| crystal | symmetry | system | method | remark | result | expt. |
|---|---|---|---|---|---|---|
| B2 RuZr | - | at 8 GPa | DFT (r2SCAN) | - | DOS within ~0.2 eV of EF 0.257 states/eV per atom; average Fermi velocity 7.859 10⁵ m/s | - |
| WGeC2 | P3m1 | - | DFT (r2SCAN) | - | DOS within ~0.2 eV of EF 0.220 states/eV per atom; average Fermi velocity 5.552 10⁵ m/s; direction-averaged ωp 3.948 eV; unscreened plasma energy in the basal plane 3.853 eV; c-axis unscreened plasma energy 4.131 eV; bulk resistivity × MFP, directional mean 19.18 10⁻¹⁶ Ω m² | - |
| rock-salt LaS | - | +2% biaxial strain in the (001) plane | PBE+D3(BJ) | - | DOS within ~0.2 eV of EF 0.596 states/eV per atom; average Fermi velocity 6.657 10⁵ m/s; E_strain 12.96 meV per atom; mean biaxial stress (tension positive) 4.152 GPa | - |
| NbRu2 | I4/mmm, tetragonal | - | PBEsol+SOC | - | DOS within ~0.2 eV of EF 0.813 states/eV per atom; average Fermi velocity 4.256 10⁵ m/s | - |
| cubic O3Re | Pm-3m, cubic | -2.25% uniaxial strain along [110] | DFT (PBE) | doubtful | DOS within ~0.2 eV of EF 0.217 states/eV per atom | - |
| fcc Cu | - | -2.4% biaxial strain in the (001) plane, other dimensions held | rVV10 | - | DOS within ~0.2 eV of EF 0.297 states/eV per atom; average Fermi velocity 11.02 10⁵ m/s; direction-averaged ωp 9.057 eV; unscreened plasma energy in the basal plane 9.045 eV; c-axis unscreened plasma energy 9.079 eV; bulk resistivity × MFP, directional mean 6.622 10⁻¹⁶ Ω m² | unstrained Cu (Fm-3m): plasma energy 8.9 eV, plasma energy 9.3 eV (optical constants), plasma energy 8.4 eV (300 K, infrared Drude fit) |
| HfN3Zr2 | P-3m1, trigonal | - | DFT (PBE) | - | DOS within ~0.2 eV of EF 0.314 states/eV per atom | - |
| AlCuIr2 | P3m1, trigonal | - | PW91 | - | DOS within ~0.2 eV of EF 0.804 states/eV per atom; average Fermi velocity 2.870 10⁵ m/s | - |
| Ga2Y | P6/mmm, hexagonal | -2.25% biaxial strain in the (11-20) plane | DFT (LDA) | doubtful: the average over energy may be far from the value at the Fermi level itself, and can even change the other way | DOS within ~0.2 eV of EF 0.427 states/eV per atom | - |
| Re | Fm-3m | - | MS2 | - | DOS within ~0.2 eV of EF 0.813 states/eV per atom; average Fermi velocity 7.564 10⁵ m/s | - |
| rock-salt ScAs | Fm-3m | - | DFT (PBE) | - | DOS within ~0.2 eV of EF 0.136 states/eV per atom; VRH shear modulus G 54.24 GPa; Young's modulus (Voigt–Reuss–Hill average) 134.5 GPa; c11 193.7 GPa; c12 32.38 GPa; c44 41.38 GPa | - |
| Li | Im-3m | -1.6% biaxial strain in the (001) plane | DFT (PBEsol) | - | DOS within ~0.2 eV of EF 0.483 states/eV per atom; average Fermi velocity 8.333 10⁵ m/s; direction-averaged ωp 6.712 eV; unscreened plasma energy in the basal plane 6.727 eV; c-axis unscreened plasma energy 6.682 eV; bulk resistivity × MFP, directional mean 9.421 10⁻¹⁶ Ω m² | unstrained Li (Im-3m): plasma energy 6.4 eV (by fitting optical data), plasma energy 6.4 eV (Drude fit to optical data) |
| Cu2TaTi | Pmmm, orthorhombic | - | DFT (PBE) | - | DOS within ~0.2 eV of EF 1.014 states/eV per atom; average Fermi velocity 3.779 10⁵ m/s; direction-averaged ωp 6.156 eV; bulk resistivity × MFP, directional mean 6.652 10⁻¹⁶ Ω m² | - |
| C54 TiSi2 | Fddd | -2% biaxial strain in the (001) plane | PW91 | - | DOS within ~0.2 eV of EF 0.364 states/eV per atom | - |
| AlRh | P63/mmc, hexagonal | - | DFT (PBEsol) | - | DOS within ~0.2 eV of EF 0.661 states/eV per atom; VRH shear modulus G 75.79 GPa; Young's modulus (Voigt–Reuss–Hill average) 200.7 GPa; c11 282.5 GPa; c12 102.4 GPa; c13 152.3 GPa | - |
| HfN2W | P-6m2, hexagonal | on the lattice of WMoN2 | WC | - | DOS within ~0.2 eV of EF 0.185 states/eV per atom; average Fermi velocity 3.127 10⁵ m/s | - |
| rock-salt HfN | Fm-3m, cubic | - | DFT (PBEsol) | - | DOS within ~0.2 eV of EF 0.301 states/eV per atom; average Fermi velocity 11.04 10⁵ m/s; direction-averaged ωp 9.319 eV; bulk resistivity × MFP, directional mean 6.507 10⁻¹⁶ Ω m² | HfN (Fm-3m): plasma energy 8.01 eV (film, 295 K, Drude-Lorentz fit to published optical spectra) |
| L12 ScAl3 | Pm-3m | - | DFT (r2SCAN) | - | DOS within ~0.2 eV of EF 0.288 states/eV per atom; average Fermi velocity 8.157 10⁵ m/s; direction-averaged ωp 5.915 eV; bulk resistivity × MFP, directional mean 13.23 10⁻¹⁶ Ω m² | - |
| B2 W0.5Mo0.5 | Pm-3m, cubic | - | DFT (PBE) | - | DOS within ~0.2 eV of EF 0.506 states/eV per atom; average Fermi velocity 6.290 10⁵ m/s; VRH shear modulus G 137.4 GPa; Young's modulus (Voigt–Reuss–Hill average) 355.2 GPa; c11 502.7 GPa; c12 177.4 GPa | - |
| alpha-Pt2Si | - | at 2.5 GPa | r²SCAN+SOC | - | DOS within ~0.2 eV of EF 0.253 states/eV per atom; average Fermi velocity 9.863 10⁵ m/s | - |
| rock-salt CTi | Fm-3m, cubic | at 3 GPa | DFT (PBEsol) | - | DOS within ~0.2 eV of EF 0.149 states/eV per atom; VRH shear modulus G 194.2 GPa; Young's modulus (Voigt–Reuss–Hill average) 473.4 GPa; c11 585.4 GPa; c12 128.2 GPa; c44 174.2 GPa | CTi (Fm-3m) at ambient pressure: shear modulus 186 GPa (single crystal, 298 K, carbon-deficient, C/Ti 0.91), Young's modulus 450 GPa (fibre), C44 175 GPa; CTi (NaCl structure, Fm-3m) at ambient pressure: C12 113 GPa; CTi (cubic, Fm-3m) at ambient pressure: C11 500 GPa (single crystal, 298 K) |
| CuSc | Pm-3m, cubic | on the lattice of ScAu | SCAN | - | DOS within ~0.2 eV of EF 0.703 states/eV per atom; average Fermi velocity 5.095 10⁵ m/s; Young's modulus (Voigt–Reuss–Hill average) 95.36 GPa; c11 105.5 GPa; c12 35.60 GPa; c44 41.54 GPa | - |
| MAX-phase InNZr2 | - | - | DFT (LDA) | - | DOS within ~0.2 eV of EF 0.416 states/eV per atom | - |
| shandite-type Ni3Sn2S2 | R-3m | - | DFT (PBE) | - | DOS within ~0.2 eV of EF 0.519 states/eV per atom | - |
| antiperovskite Ca3GeN | - | - | PBEsol+SOC | - | DOS within ~0.2 eV of EF 0.742 states/eV per atom | - |
| CaGe | Cmcm, orthorhombic | - | WC | - | DOS within ~0.2 eV of EF 0.435 states/eV per atom; average Fermi velocity 4.253 10⁵ m/s | - |
| rock-salt CZr | - | - | DFT (LDA) | - | DOS within ~0.2 eV of EF 0.150 states/eV per atom | - |
| fluorite-type AuGa2 | - | - | DFT (r2SCAN) | - | DOS within ~0.2 eV of EF 0.292 states/eV per atom; average Fermi velocity 11.58 10⁵ m/s; direction-averaged ωp 7.728 eV; bulk resistivity × MFP, directional mean 10.51 10⁻¹⁶ Ω m² | - |
| hexagonal B2Ta | - | -2% biaxial strain in the (11-20) plane | DFT (PBEsol) | - | DOS within ~0.2 eV of EF 0.305 states/eV per atom; average Fermi velocity 9.148 10⁵ m/s; direction-averaged ωp 9.255 eV; bulk resistivity × MFP, directional mean 5.789 10⁻¹⁶ Ω m²; E_strain 15.74 meV per atom; mean biaxial stress (tension positive) -14.46 GPa | - |
| half-Heusler GeInLi | F-43m, cubic | - | DFT (PBEsol) | - | DOS within ~0.2 eV of EF 0.042 states/eV per atom; VRH shear modulus G 36.51 GPa; Young's modulus (Voigt–Reuss–Hill average) 87.53 GPa; c11 90.58 GPa; c12 27.36 GPa; c44 40.20 GPa | - |
| ThCr2Si2-type BaPd2As2 | I4/mmm | - | DFT (r2SCAN) | - | DOS within ~0.2 eV of EF 0.436 states/eV per atom | - |
| AgCuAl | P3m1 | - | AM05 | - | DOS within ~0.2 eV of EF 0.302 states/eV per atom; average Fermi velocity 9.253 10⁵ m/s | - |